Calculated properties

1. In4Al3P6Bi [Cm]: DFT (PBEsol) Voigt–Reuss–Hill shear modulus 33.62 GPa, VRH Young's modulus 86.53 GPa, Poisson's ratio (Hill) 0.287, polycrystalline P-wave velocity 4.981 km/s, polycrystalline transverse sound velocity 2.724 km/s
2. ReVSb4 [Cm]: PET-OMAD-S (machine-learned potential) Voigt–Reuss–Hill shear modulus 50.22 GPa, VRH Young's modulus 130.3 GPa, Poisson's ratio (Hill) 0.297, polycrystalline P-wave velocity 4.214 km/s, polycrystalline transverse sound velocity 2.262 km/s, Debye temperature (elastic) 275.1 K
3. Ga4Te3Se [Pm]: rVV10 Voigt–Reuss–Hill shear modulus 14.99 GPa, VRH Young's modulus 37.94 GPa, highest Gamma-point phonon wavenumber of the calculated cell 266.6 cm⁻¹, mixing energy relative to GaSe and GaTe in the R3m structure 13.07 meV atom⁻¹, Poisson's ratio (Hill) 0.265
4. PtBaTeO6 [P312]: PET-OMat-S (machine-learned potential) Voigt–Reuss–Hill shear modulus 38.70 GPa, VRH Young's modulus 101.8 GPa, stiffness matrix element C11 176.4 GPa, stiffness matrix element C12 88.82 GPa, stiffness matrix element C13 52.66 GPa, stiffness matrix element C33 115.8 GPa
5. SnAuPd2Ag2 [P1]: PET-OMat-S (machine-learned potential) Voigt–Reuss–Hill shear modulus 25.73 GPa, VRH Young's modulus 71.73 GPa, highest Gamma-point phonon wavenumber of the calculated cell 164.7 cm⁻¹, mixing energy relative to Ag4AuSn and Pd4AuSn in the C2 structure -21.85 meV atom⁻¹, Poisson's ratio (Hill) 0.394, polycrystalline P-wave velocity 3.537 km/s
6. CuTi2As4 [P-4m2]: MACE-MPA-0 (machine-learned potential) Voigt–Reuss–Hill shear modulus 48.74 GPa, VRH Young's modulus 126.4 GPa, stiffness matrix element C11 171.8 GPa, stiffness matrix element C12 80.02 GPa, stiffness matrix element C13 78.48 GPa, stiffness matrix element C33 125.7 GPa
7. RhIrV [P63/mmc]: SevenNet-0 (machine-learned potential) Voigt–Reuss–Hill shear modulus 42.22 GPa, VRH Young's modulus 120.1 GPa, stiffness matrix element C11 318.5 GPa, stiffness matrix element C12 258.9 GPa, stiffness matrix element C13 177.8 GPa, stiffness matrix element C33 469.1 GPa
8. AgAlTi2 [P4/mmm]: EAM (force field) Voigt–Reuss–Hill shear modulus 23.62 GPa, VRH Young's modulus 64.82 GPa, stiffness matrix element C11 108.6 GPa, stiffness matrix element C12 92.46 GPa, stiffness matrix element C13 70.45 GPa, stiffness matrix element C33 91.68 GPa
9. IrLu2MgO6 [R-3]: SevenNet-l3i5 (machine-learned potential) Voigt–Reuss–Hill shear modulus 48.85 GPa, VRH Young's modulus 128.1 GPa, stiffness matrix element C11 226.6 GPa, stiffness matrix element C12 109.0 GPa, stiffness matrix element C13 68.92 GPa, stiffness matrix element C33 130.6 GPa
10. Ba2NF [R-3m]: PET-OMAD-S (machine-learned potential) Voigt–Reuss–Hill shear modulus 20.82 GPa, VRH Young's modulus 53.89 GPa, stiffness matrix element C11 86.23 GPa, stiffness matrix element C12 27.65 GPa, stiffness matrix element C13 28.61 GPa, stiffness matrix element C33 57.18 GPa
11. Ag2ZnSiS2TeSe [Cm]: DFT (PBEsol) Voigt–Reuss–Hill shear modulus 18.43 GPa, VRH Young's modulus 50.09 GPa, highest Gamma-point phonon wavenumber of the calculated cell 442.9 cm⁻¹, mixing energy relative to Ag2ZnSiS2Se2 and Ag2ZnSiS2Te2 in the Fmm2 structure -2.090 meV atom⁻¹, Poisson's ratio (Hill) 0.359, polycrystalline P-wave velocity 3.996 km/s
12. HfPdCuGe2 [I-4m2]: PET-OMat-S (machine-learned potential) Voigt–Reuss–Hill shear modulus 23.75 GPa, VRH Young's modulus 67.31 GPa, stiffness matrix element C11 141.2 GPa, stiffness matrix element C12 132.2 GPa, stiffness matrix element C13 123.3 GPa, stiffness matrix element C33 190.0 GPa
13. AlTlZnSe2STe [P1]: PET-OMat-S (machine-learned potential) Voigt–Reuss–Hill shear modulus 18.57 GPa, VRH Young's modulus 46.32 GPa, highest Gamma-point phonon wavenumber of the calculated cell 391.7 cm⁻¹, mixing energy relative to ZnTlAlSe3Te and ZnTlAlS3Te in the P1 structure -0.734 meV atom⁻¹, Poisson's ratio (Hill) 0.247, polycrystalline P-wave velocity 3.246 km/s
14. ZrSiC2 [P3m1]: PET-OMAD-S (machine-learned potential) Voigt–Reuss–Hill shear modulus 53.39 GPa, VRH Young's modulus 143.9 GPa, stiffness matrix element C11 270.0 GPa, stiffness matrix element C12 84.34 GPa, stiffness matrix element C13 118.1 GPa, stiffness matrix element C33 235.1 GPa
15. Ca2Li2BrCl5 [P1]: SevenNet-0 (machine-learned potential) Voigt–Reuss–Hill shear modulus 8.95 GPa, VRH Young's modulus 22.87 GPa, highest Gamma-point phonon wavenumber of the calculated cell 277.6 cm⁻¹, mixing energy relative to LiCaCl3 and LiCaBr3 in the R3c structure 1.943 meV atom⁻¹, Poisson's ratio (Hill) 0.277, polycrystalline P-wave velocity 3.540 km/s
16. Ca4GeSe5 [I4]: PET-OMAD-S (machine-learned potential) Voigt–Reuss–Hill shear modulus 30.86 GPa, VRH Young's modulus 76.13 GPa, stiffness matrix element C11 107.0 GPa, stiffness matrix element C12 24.55 GPa, stiffness matrix element C13 14.20 GPa, stiffness matrix element C33 108.6 GPa
17. MgZn3W4O16 [P2]: PET-OMAD-S+D3(BJ) (machine-learned potential) Voigt–Reuss–Hill shear modulus 59.11 GPa, VRH Young's modulus 157.7 GPa, Poisson's ratio (Hill) 0.334, polycrystalline P-wave velocity 5.517 km/s, polycrystalline transverse sound velocity 2.754 km/s, Debye temperature (elastic) 416.7 K
18. CuZnInSe3 [Cm]: DFT (PBEsol) Voigt–Reuss–Hill shear modulus 24.43 GPa, VRH Young's modulus 64.92 GPa, Poisson's ratio (Hill) 0.329, polycrystalline P-wave velocity 4.113 km/s, polycrystalline transverse sound velocity 2.077 km/s, Debye temperature (elastic) 242.1 K [measured: CuZnInSe3 (alloy, F-43m): Debye temperature 223 K (calorimetric, fit of Cp/T against T² below 6 K)]
19. Sn3CoMn2 [Cmmm]: SevenNet-0 (machine-learned potential) Voigt–Reuss–Hill shear modulus 34.68 GPa, VRH Young's modulus 92.11 GPa, Poisson's ratio (Hill) 0.328, polycrystalline P-wave velocity 4.164 km/s, polycrystalline transverse sound velocity 2.108 km/s, Debye temperature (elastic) 265.5 K
20. NiCo2RuSi8 [P4/mmm]: PET-OMat-S (machine-learned potential) Voigt–Reuss–Hill shear modulus 55.58 GPa, VRH Young's modulus 149.6 GPa, stiffness matrix element C11 214.3 GPa, stiffness matrix element C12 133.5 GPa, stiffness matrix element C13 137.8 GPa, stiffness matrix element C33 211.4 GPa
21. Cd2CaGeSi [I4mm]: MACE-MPA-0 (machine-learned potential) Voigt–Reuss–Hill shear modulus 9.22 GPa, VRH Young's modulus 26.07 GPa, stiffness matrix element C11 82.26 GPa, stiffness matrix element C12 28.03 GPa, stiffness matrix element C13 35.83 GPa, stiffness matrix element C33 90.42 GPa
22. MgCa3C4N8 [R-3m]: PET-OMAD-S (machine-learned potential) Voigt–Reuss–Hill shear modulus 22.33 GPa, VRH Young's modulus 61.03 GPa, stiffness matrix element C11 106.1 GPa, stiffness matrix element C12 37.77 GPa, stiffness matrix element C13 55.95 GPa, stiffness matrix element C33 226.2 GPa
23. MgBa2SbO6 [Fm-3m]: SevenNet-0 (machine-learned potential) Voigt–Reuss–Hill shear modulus 49.72 GPa, VRH Young's modulus 128.6 GPa, stiffness matrix element C11 154.6 GPa, stiffness matrix element C12 78.52 GPa, stiffness matrix element C44 59.50 GPa, Poisson's ratio (Hill) 0.294
24. NbFr2SeICl4 [I4mm]: DFT (PBEsol) Voigt–Reuss–Hill shear modulus 5.15 GPa, VRH Young's modulus 13.13 GPa, stiffness matrix element C11 22.38 GPa, stiffness matrix element C12 5.19 GPa, stiffness matrix element C13 6.24 GPa, stiffness matrix element C33 11.45 GPa
25. AlMoTi2 [Ama2]: PET-MAD-S 1.6 (machine-learned potential) Voigt–Reuss–Hill shear modulus 49.26 GPa, VRH Young's modulus 131.2 GPa, Poisson's ratio (Hill) 0.332, polycrystalline P-wave velocity 5.857 km/s, polycrystalline transverse sound velocity 2.938 km/s, Debye temperature (elastic) 390.1 K
26. Ge7STe6 [R-3m]: MACE-MPA-0 (machine-learned potential) Voigt–Reuss–Hill shear modulus 31.41 GPa, VRH Young's modulus 78.12 GPa, stiffness matrix element C11 90.45 GPa, stiffness matrix element C12 25.29 GPa, stiffness matrix element C13 38.45 GPa, stiffness matrix element C33 72.10 GPa
27. In3Pd2Rh [P4/mmm]: PET-MAD-S 1.6 (machine-learned potential) Voigt–Reuss–Hill shear modulus 31.82 GPa, VRH Young's modulus 87.77 GPa, stiffness matrix element C11 139.9 GPa, stiffness matrix element C12 108.9 GPa, stiffness matrix element C13 115.1 GPa, stiffness matrix element C33 131.7 GPa
28. AuGeSb [P213]: DFT (PBEsol) Voigt–Reuss–Hill shear modulus 29.64 GPa, VRH Young's modulus 80.30 GPa, stiffness matrix element C11 164.4 GPa, stiffness matrix element C12 55.84 GPa, stiffness matrix element C44 19.30 GPa, Poisson's ratio (Hill) 0.354
29. BaSrCd4N4 [C2/m]: DFT (PBEsol) (remark: doubtful: it relaxed to a cell whose proportions differ from the given one's by over 8%) Voigt–Reuss–Hill shear modulus 51.62 GPa, VRH Young's modulus 131.3 GPa, highest Gamma-point phonon wavenumber of the calculated cell 451.5 cm⁻¹, mixing energy relative to SrCd2N2 and BaCd2N2 in the P-3m1 structure 9.636 meV atom⁻¹, Poisson's ratio (Hill) 0.272, polycrystalline P-wave velocity 4.777 km/s
30. PtTiSi [P63mc]: PET-OMAD-S (machine-learned potential) Voigt–Reuss–Hill shear modulus 63.52 GPa, VRH Young's modulus 169.2 GPa, energy per atom referenced to the Pnma structure 105.3 meV atom⁻¹, Poisson's ratio (Hill) 0.332, polycrystalline P-wave velocity 5.038 km/s, polycrystalline transverse sound velocity 2.525 km/s
31. AlAgGeSe3S [P1]: DFT (PBEsol) Voigt–Reuss–Hill shear modulus 19.87 GPa, VRH Young's modulus 50.61 GPa, highest Gamma-point phonon wavenumber of the calculated cell 405.6 cm⁻¹, mixing energy relative to AgAlGeSe4 and AgAlGeS4 in the I-4 structure 2.444 meV atom⁻¹, Poisson's ratio (Hill) 0.274, polycrystalline P-wave velocity 3.649 km/s
32. GaPO4 [I-4]: DFT (PBEsol) Voigt–Reuss–Hill shear modulus 18.50 GPa, VRH Young's modulus 44.04 GPa, stiffness matrix element C11 55.76 GPa, stiffness matrix element C12 -10.77 GPa, stiffness matrix element C13 20.22 GPa